DFT results

EAM (force field) run on Fe3 Ni4 Pd2 Pt3 [Pmm2, no. 25] finished: Voigt–Reuss–Hill shear modulus = 53.35 GPa, Young's modulus (Voigt–Reuss–Hill average) = 145.6 GPa, ν (Hill average) = 0.364, longitudinal sound velocity vl (polycrystalline) = 4.348 km/s, polycrystalline shear wave velocity = 2.009 km/s, Debye temperature from elastic constants = 289.8 K
r2SCAN+D3(BJ) run on Re1 S2 Se2 Sn1 [P3m1, no. 156], -1% biaxial strain in the (0001) plane finished: atomic volume = 21.2 Å³/atom
PET-OMAD-S (machine-learned potential) run on zinc metasilicate (ZnSiO3) [Imm2, no. 44], -2% uniaxial strain along [010] finished: atomic volume = 8.6 Å³/atom; vs measured: unstrained ZnSiO3 (C2/c): volume = 11.05 Å³/atom (diffraction)
r2SCAN run on MgZnO2 [P3m1] (remark: doubtful: it includes the strain energy of another functional's geometry) finished: total-energy difference E − E_P-4m2 = -17.64 meV atom⁻¹